With mTASK, we obtain for Mg2GeO4 in C2/m (on the lattice of Mg2SnO4) (remark: doubtful: a control may not isolate what it is meant to, or may not be quite as described) an average electron effective mass of 0.41 m₀.
With PET-OMat-S (machine-learned potential), we obtain for Cu₂Ag in I4/mmm, no. 139 a heat of formation of 0.08 eV per atom.
With GAM, we obtain for Cs₂SiH₆ in Fm3̄m, no. 225 (ε_[001] = +1%, uniaxial) a strain energy Es of 0.069 meV/atom and a uniaxial stress σ (positive in tension) of 0.208 GPa.
With Stillinger-Weber (force field), we obtain for Hg2Zn3S5 in R3m a C44 of 22.37 GPa, a νH of 0.356, a polycrystalline longitudinal sound velocity of 4.638 km s⁻¹, a speed of sound (shear waves, polycrystal) of 2.195 km s⁻¹ and a ΘD (elastic) of 263.2 K.
Calculations on Ca2Al2Te5 in P-3m1 (+1.6% biaxial strain in the (0001) plane) with HSE03 yield a calculated bandgap energy of 0.78 eV.
With HSE06, we obtain for TiNiSi2 in Cmcm a calculated bandgap energy of 0.00 eV.
With revM06, we obtain for Al₃BNP₃ in Cm, no. 8 (under biaxial strain of -2% in the (010) plane) a photon energy at which the absorption coefficient reaches 10 μm⁻¹ of 4.244 eV, a power reflection coefficient at 589 nm of 21.38 %, an index of refraction n for 589 nm light of 2.720, an optical constant k at λ = 589 nm of 0.000, an index of refraction n for 193 nm light of 3.801 and an optical constant k at λ = 193 nm of 1.772.
With PBEsol, we obtain for Ba₅Ga₅Sn in P6̄m2, no. 187 (under biaxial strain of +3.6% in the (0001) plane) a calculated bandgap energy of 0.00 eV.
With PBEsol, we obtain for BaC₄O₄ in I4₁/amd, no. 141 a calculated Eg^dir of 3.812 eV.
In experiments on TaSi2 (P6422), the shear modulus is 151 GPa (295 K, resonant ultrasound spectroscopy), the Young's modulus is 357 GPa, the C11 is 375.3 GPa (resonant ultrasound spectroscopy), the C12 is 78.4 GPa (resonant ultrasound spectroscopy), the C13 is 90.1 GPa (resonant ultrasound spectroscopy) and the C33 is 467.7 GPa (resonant ultrasound spectroscopy). With PET-OMat-S (machine-learned potential), we obtain for hexagonal TaSi₂ an arithmetic mean of the Voigt and Reuss shear moduli of 128.6 GPa, a VRH-averaged elastic modulus E of 311.6 GPa, a C11 of 337.1 GPa, a C12 of 69.30 GPa, a C13 of 102.8 GPa and a C33 of 411.1 GPa.
With BLYP, we obtain for HfV₃In₂C₂ in P3m1, no. 156 a mean density of states in a window of roughly ±0.2 eV centred on EF of 0.698 states/eV per atom.
Calculations on Ni₂Se₃S in C2/m, no. 12 (under biaxial strain of +1.5% in the (010) plane) with rev-vdW-DF2 yield a calculated bandgap energy of 0.00 eV.
With MACE-MPA-0+D3(BJ) (machine-learned potential), we obtain for BaBi2O4 in R-3m a lowest optical-branch frequency at the BZ center (negative for an imaginary mode) of 42.70 cm⁻¹.
With rev-vdW-DF2, we obtain for SnSeHBr in R3m a heat of formation of 0.01 eV per atom.
Experimentally, SnSe2 (P-3m1) has a formation enthalpy of -124.7 kJ/mol (298 K). With MACE-MPA-0 (machine-learned potential), we obtain for SnSe2 in P63/mmc (remark: doubtful: it includes the strain energy of another functional's geometry) a heat of formation of -0.12 eV per atom.
With MS0, we obtain for IrRu₅ in Cmmm, no. 65 a mean density of states in a window of roughly ±0.2 eV centred on EF of 0.945 states/eV per atom.
Calculations on InWN₃ in Pmc2₁, no. 26 with HSE06 yield a photon energy at which the absorption coefficient reaches 10 μm⁻¹ of 2.536 eV, a power reflection coefficient at 589 nm of 35.14 %, an index of refraction n for 589 nm light of 3.903, an optical constant k at λ = 589 nm of 0.174, an index of refraction n for 193 nm light of 2.166 and an optical constant k at λ = 193 nm of 1.716.
With PBEsol+SOC, we obtain for Co₂LiSi in Fm3̄m, no. 225 a mean density of states in a window of roughly ±0.2 eV centred on EF of 0.602 states/eV per atom.
Calculations on TiTaNbN₃ in P3m1, no. 156 with TPSS yield a heat of formation of -1.23 eV per atom.
Calculations on PbRhF₆ in R3̄m, no. 166 with BEEF-vdW yield a mean density of states in a window of roughly ±0.2 eV centred on EF of 0.791 states/eV per atom, a degree of spin polarisation around EF of -97.16 % and a maximum local spin moment of 0.657 Bohr magnetons.
With r²SCAN, we obtain for TaW₄Cr₄ in I4/mmm, no. 139 (under 9 GPa) a volume per atom of 13.8 Å3/atom.
With LDA, we obtain for BaSrLi2P2 in P-3m1 (remark: without LO-TO splitting) a highest Γ-point phonon frequency of 411 cm⁻¹.
Calculations on C5H12Cl2N4OZn in P-1 with HSE06+D3(BJ) (remark: doubtful) yield a direction-averaged hole mass mh (harmonic mean) of 5.150 m₀.
With PBEsol, we obtain for ZnY₂SiN₄ in I4̄2m, no. 121 (with the lattice vectors of ZnY₂GeN₄) a calculated Eg^dir of 1.606 eV.
Calculations on Sr₂B₂O₅ in Immm, no. 71 with PBEsol yield a calculated bandgap energy of 3.24 eV.
As measured, LaZrNO2 (Pnma) has a band gap of 2.8 eV. With r²SCAN, we obtain for LaZrNO₂ in Imma, no. 74 a calculated Eg^dir of 2.288 eV.
Calculations on Mn₂Ti₃GaS₈ in R3̄m, no. 166 with r²SCAN (remark: not the ground state; doubtful) yield a K0 of 82 GPa.
Calculations on MgZnMo2N4 in P-3m1 (-1.2% uniaxial strain along [0001]) with r²SCAN yield a direction-averaged hole mass mh (harmonic mean) of 0.633 m₀, a strain energy Es of 2.710 meV/atom and a uniaxial stress σ (positive in tension) of -7.302 GPa.
Calculations on OCl₂ in I4₁/amd, no. 141 (under 1 GPa) with HSE06+D3 yield an average electron effective mass of 1.20 m₀.
With PBEsol, we obtain for CuAlBr₄ in I4̄, no. 82 (with the lattice vectors of CuGaBr₄) an arithmetic mean of the Voigt and Reuss shear moduli of 6.69 GPa, a VRH-averaged elastic modulus E of 15.80 GPa, a C11 of 13.45 GPa, a C12 of 1.26 GPa and a C13 of 7.99 GPa.
Experimentally, Fe2B (CuAl2 type, I4/mcm) has a = 5.109, c = 4.248 Å. Experimentally, Fe2B (I4/mcm) has a density of 7.43 g/cm³. With PBEsol, we obtain for Fe2B in I4/mcm (spins parallel) an a-axis length of 4.984 Å, a c of 4.156 Å, a volumetric mass density of 7.881 g cm⁻³ and an average nearest-neighbor distance of 2.113 Å.
Calculations on SrAl2 in P6/mmm with PBEsol yield a C13 of 31.84 GPa, a C33 of 23.80 GPa, a C44 of 40.04 GPa, a νH of 0.194, a polycrystalline longitudinal sound velocity of 4.817 km s⁻¹ and a speed of sound (shear waves, polycrystal) of 2.967 km s⁻¹.